Computed values

| Compound | Symmetry | System | Theory | Remark | Result | expt. |
|---|---|---|---|---|---|---|
| Ag3InP2O8 | C2/m, No. 12 | +3% biaxial strain in the (001) plane | HSE06 hybrid DFT | - | lattice parameter a 9.021 Å; unit-cell edge length b 5.716 Å; c-axis lattice parameter 7.081 Å; density 5.737 g/cm^3; mean NN distance 1.740 Å; shortest O–neighbor distance in the first coordination shell 1.528 Å | - |
| LiAgMoO4 | I-4, No. 82 | - | mBEEF | doubtful | electron effective mass 1.09 m_0 | - |
| CrPt5 | P4/mmm, No. 123 | +1% biaxial strain in the (001) plane | vdW-DF2 | - | density of states within about 0.2 eV of the Fermi energy 1.606 states/eV per atom; degree of spin polarisation around E_F 19.86 % | - |
| BaOsF6 | R-3m, No. 166 | - | GGA-PBEsol | - | bulk modulus 55 GPa | - |
| Ag3NbS3Te | R3m | - | PET-MAD-S 1.6 (machine-learned potential) | - | elastic stiffness coefficient c44 11.60 GPa; Poisson's ratio (Voigt–Reuss–Hill average) 0.278; speed of sound (longitudinal, polycrystalline) 2.682 km/s; polycrystalline transverse sound velocity 1.486 km/s; Θ_D (elastic) 160.2 K | - |
| MgCd2Hg2Te5 | Imm2, No. 44 | - | r2SCAN meta-GGA | - | lattice parameter a 4.639 Å; unit-cell edge length b 4.640 Å; c-axis lattice parameter 32.60 Å; density 6.098 g/cm^3; mean NN distance 2.828 Å | - |
| UPd2Si2 | I4/mmm, No. 139 | +2.4% biaxial strain in the (001) plane | DFT-LDA | - | net magnetic moment μ 0.0 Bohr magnetons per atom | - |
| Zn5SeTe4 | Cm | - | GGA-PBEsol | - | electron effective mass 0.08 m_0 | - |
| KRbCd2Co2Cl12 | C2 | - | PET-OMat-S (machine-learned potential) | - | bulk modulus 18 GPa | - |
| Cr2PtB2 | Immm, No. 71 | on the lattice of Cr2NiB2 | r2SCAN meta-GGA | - | density of states within about 0.2 eV of the Fermi energy 0.576 states/eV per atom | - |
| PbMn2F6 | P-31m, No. 162 | spins ferromagnetic | optB88-vdW+U+SOC | - | max. atomic spin moment m_s 4.703 μB; magnitude of the largest atomic orbital magnetic moment 0.004 μB | - |
| HfPd2Se6 | C2/m, No. 12 | on the lattice of PtPd2Se6 | rVV10 | - | density of states within about 0.2 eV of the Fermi energy 0.411 states/eV per atom | - |
| TbRu4Au | F-43m | - | GGA-PBEsol | - | density of states within about 0.2 eV of the Fermi energy 2.338 states/eV per atom; degree of spin polarisation around E_F -30.19 %; max. atomic spin moment m_s 5.934 μB | - |
| Ag4Tl4S6TeSe | P1, No. 1 | +3.6% uniaxial strain along [001] | WC | - | computed electronic band gap 0.0 eV | - |
| AsO2 | C2/c, No. 15 | - | M06-HF | - | computed electronic band gap 10.1 eV | - |
| stannite Cu2ZnGeS4 | I-42m | - | SOGGA11 | - | ΔE_f -0.3 eV atom⁻¹ | - |
| Ga5Sb3N7As | P3m1, No. 156 | - | HSE06 hybrid DFT | doubtful: it includes the strain energy of another functional's geometry | ΔE_f 0.2 eV atom⁻¹ | - |
| Zn2PN3 | Cmc21 | +1.2% uniaxial strain along [100] | GLLB-SC | - | electron effective mass 0.33 m_0 | - |
| Cd4S2SeTe | P3m1 | - | GGA-PBEsol | - | elastic stiffness coefficient c44 12.86 GPa; Poisson's ratio (Voigt–Reuss–Hill average) 0.370; speed of sound (longitudinal, polycrystalline) 3.668 km/s; polycrystalline transverse sound velocity 1.665 km/s; Θ_D (elastic) 184.9 K | - |
| Ni2CuAl3 | P3m1, No. 156 | - | r2SCAN meta-GGA | - | density 5.675 g/cm^3; mean NN distance 2.454 Å; lattice parameter a 2.715 Å; c-axis lattice parameter 12.00 Å; mean Cu-site bond distance (CN = 12) 2.632 Å | - |
| SrCu2SiS4 | I-42m | - | GW (G0W0 from HSE06) | - | computed electronic band gap 2.7 eV | SrCu2SiS4 (trigonal): band gap 3.04 eV |
| LiLuS2 | R-3m, No. 166 | -1.5% biaxial strain in the (0001) plane | DFT-LDA | - | cell volume per atom 18 A^3/atom | - |
| Mo4WAl | C2/m, No. 12 | - | GGA-PBEsol | - | density of states within about 0.2 eV of the Fermi energy 0.567 states/eV per atom | - |
| β-Li3TaO4 | C2/c | +2% uniaxial strain along [001], other dimensions held | r2SCAN meta-GGA | - | computed direct gap E_g,dir 5.136 eV | unstrained Li3TaO4 (C2/c): smallest direct gap 4.85 eV (diffuse reflectance) |
| C6H6In2I2Se4 | P-1 | at 1 GPa | HSE06+D3 | - | density 3.930 g/cm^3; mean NN distance 1.511 Å; first-shell ⟨d⟩ at the I site 2.094 Å | - |
| Ta2W2Co | I4/mmm | on the lattice of Ta2W2Ru | GGA-PBEsol | - | net magnetic moment μ 0.3 Bohr magnetons per atom | - |
| MnNi7 | Fm-3m, No. 225 | at 4 GPa | DFT-LDA | - | net magnetic moment μ 0.9 Bohr magnetons per atom | - |
| CSi5 | R32, No. 155 | +0.5% biaxial strain in the (0001) plane | SevenNet-0 (machine-learned potential) | - | elastic strain energy 0.440 meV/atom; mean in-plane normal stress in the tension-positive convention 0.846 GPa | - |
| CaIr2Sn7 | I4/mmm, No. 139 | - | HSE06 hybrid DFT | - | ΔE_f -0.3 eV atom⁻¹ | - |
| W3Mo3Ni2 | P4mm, No. 99 | - | r2SCAN meta-GGA | - | ΔE_f 0.2 eV atom⁻¹ | - |
| In3AuO6 | P-1, No. 2 | at 2 GPa | BLYP+D3(BJ) | - | hole effective mass (harmonic mean over directions) 1.234 m_0 | - |
| Ti2NbNi3Cu3Al3 | Imm2 | at 15 GPa | r2SCAN meta-GGA | - | cell volume per atom 12 A^3/atom | - |